Calculated properties

Crystal & Space group & System & Functional & Result & experimental value \\
\hline
Al4B6O15 & R3 & temperature: 300 & DFT-r2SCAN & lattice thermal conductivity along c at 300 K by the Boltzmann equation in r2SCAN 23.32 W/(m K); ratio of the lattice thermal conductivity to the linear expansion at 300 K in r2SCAN 3.60 MW/m & - \\
Cu3HgZn2GaSiTe8 & P222 & - & DFT-r2SCAN & lattice thermal conductivity along c at 300 K by the Boltzmann equation in r2SCAN 2.66 W/(m K) & - \\
ordered In0.5Al0.5Sb & I-42d, no. 122 & temperature: 300, grain: 30 & r2SCAN+rVV10 & lattice thermal conductivity along c at 300 K by the Boltzmann equation in r2SCAN 13.52 W/(m K) & - \\
Ta2Fe4ZnSi & P4/mmm, no. 123 & temperature: 300 & r2SCAN+rVV10 & lattice thermal conductivity along c at 300 K by the Boltzmann equation in r2SCAN 19.08 W/(m K) & - \\
beta-cristobalite-type germania & I-42d, no. 122 & temperature: 300, grain: 20 & DFT-r2SCAN & lattice thermal conductivity along c at 300 K by the Boltzmann equation in r2SCAN 7.92 W/(m K) & GeO2 (P42/mnm): thermal conductivity 52.9 W/(m K) (film, 1100 nm, along c, 300 K, time-domain thermoreflectance) \\
ilmenite-type calcium tin oxide & - & temperature: 300 & DFT-r2SCAN & lattice thermal conductivity along c at 300 K by the Boltzmann equation in r2SCAN 9.09 W/(m K) & CaSnO3 (Pnma): thermal conductivity 0.0302 W/(cm K) (317.9 K, specimen density 5.08 g/cm3, 0.57% water absorption, second run) \\
GaSiSe & R-3m, no. 166 & temperature: 300 & r2SCAN+rVV10 & lattice thermal conductivity along c at 300 K by the Boltzmann equation in r2SCAN 2.14 W/(m K) & - \\
YInTeSe & R3m, no. 160 & temperature: 300 & r2SCAN+rVV10 & lattice thermal conductivity along c at 300 K by the Boltzmann equation in r2SCAN 0.80 W/(m K) & - \\
KCuGeS3 & C2/c, no. 15 & temperature: 300 & DFT-r2SCAN & lattice thermal conductivity along c at 300 K by the Boltzmann equation in r2SCAN 0.51 W/(m K) & - \\
LiCu3Ge2O6 & C2/m, no. 12 & temperature: 300 & DFT-r2SCAN & lattice thermal conductivity along c at 300 K by the Boltzmann equation in r2SCAN 35.49 W/(m K) & - \\
zincblende gallium(III) phosphide & - & temperature: 300, grain: 20 & DFT-r2SCAN & lattice thermal conductivity along c at 300 K by the Boltzmann equation in r2SCAN 102.25 W/(m K) & thermal conductivity 0.8 W/(cm K) \\
AuAsTe & C2/c & temperature: 300 & r2SCAN+rVV10 & lattice thermal conductivity along c at 300 K by the Boltzmann equation in r2SCAN 4.61 W/(m K) & - \\
Pt2TiO6 & P42/mnm & temperature: 300 & DFT-r2SCAN & lattice thermal conductivity along c at 300 K by the Boltzmann equation in r2SCAN 33.89 W/(m K) & - \\
Cd2ZnAs6 & F222, no. 22 & temperature: 300 & r2SCAN+rVV10 & lattice thermal conductivity along c at 300 K by the Boltzmann equation in r2SCAN 3.13 W/(m K) & - \\
CsHgAlTe3 & P21/c, no. 14 & temperature: 300 & DFT-r2SCAN & lattice thermal conductivity along c at 300 K by the Boltzmann equation in r2SCAN 0.35 W/(m K) & - \\
Al4Si3O12 & C2/m & temperature: 300 & DFT-r2SCAN & lattice thermal conductivity along c at 300 K by the Boltzmann equation in r2SCAN 20.14 W/(m K) & - \\
ordered Ga0.5Al0.5BO3 & R-3, no. 148 & temperature: 300 & DFT-r2SCAN & lattice thermal conductivity along c at 300 K by the Boltzmann equation in r2SCAN 19.63 W/(m K) & - \\
Be3SiP2Se2 & P-4m2, no. 115 & temperature: 300, grain: 20 & DFT-r2SCAN & lattice thermal conductivity along c at 300 K by the Boltzmann equation in r2SCAN 42.20 W/(m K) & - \\
Ag6Cd3Sb4Se9S3 & R3 & temperature: 300 & DFT-r2SCAN & lattice thermal conductivity along c at 300 K by the Boltzmann equation in r2SCAN 0.34 W/(m K) & - \\
MgSb2I2 & P-3m1, no. 164 & temperature: 300 & r2SCAN+rVV10 & lattice thermal conductivity along c at 300 K by the Boltzmann equation in r2SCAN 0.55 W/(m K) & - \\
LaMgIO6 & P-31c & temperature: 300 & DFT-r2SCAN & lattice thermal conductivity along c at 300 K by the Boltzmann equation in r2SCAN 4.77 W/(m K) & - \\
V2FeNiGe2 & P-4m2 & temperature: 300 & DFT-r2SCAN & lattice thermal conductivity along c at 300 K by the Boltzmann equation in r2SCAN 21.62 W/(m K); rise in the lattice thermal conductivity in r2SCAN at 300 K with one isotope of each element 6.7 % & - \\
ZnThN2 & P63/mmc, no. 194 & temperature: 300 & DFT-r2SCAN & lattice thermal conductivity along c at 300 K by the Boltzmann equation in r2SCAN 20.89 W/(m K) & - \\
Pt3HfO8 & P2/m & temperature: 300 & DFT-r2SCAN & lattice thermal conductivity along c at 300 K by the Boltzmann equation in r2SCAN 34.36 W/(m K) & - \\
CdAlSbTe & R3m, no. 160 & temperature: 300 & DFT-r2SCAN & lattice thermal conductivity along c at 300 K by the Boltzmann equation in r2SCAN 7.29 W/(m K) & - \\
Tl2PtAs4Se8 & P-1, no. 2 & temperature: 300 & r2SCAN+rVV10 & lattice thermal conductivity along c at 300 K by the Boltzmann equation in r2SCAN 0.21 W/(m K) & - \\
lithium trisilicate & Cmc21, no. 36 & temperature: 300 & DFT-r2SCAN & lattice thermal conductivity along c at 300 K by the Boltzmann equation in r2SCAN 4.53 W/(m K) & - \\
CuTeSeI & P21/c, no. 14 & temperature: 300 & r2SCAN+rVV10 & lattice thermal conductivity along c at 300 K by the Boltzmann equation in r2SCAN 0.73 W/(m K) & - \\
Ga3Mo2S7 & P-6, no. 174 & temperature: 300 & r2SCAN+rVV10 & lattice thermal conductivity along c at 300 K by the Boltzmann equation in r2SCAN 1.38 W/(m K) & - \\
calcium-ferrite-type CaCo2O4 & - & temperature: 300 & r2SCAN+rVV10 & lattice thermal conductivity along c at 300 K by the Boltzmann equation in r2SCAN 22.77 W/(m K) & - \\
alpha-boron trioxide & - & temperature: 300 & DFT-r2SCAN & lattice thermal conductivity along c at 300 K by the Boltzmann equation in r2SCAN 4.92 W/(m K) & B2O3 (amorphous): thermal conductivity 0.58 W/(m K) (300 K) \\
hafnium germanate & I41/a, no. 88 & temperature: 300 & DFT-r2SCAN & lattice thermal conductivity along c at 300 K by the Boltzmann equation in r2SCAN 9.61 W/(m K) & - \\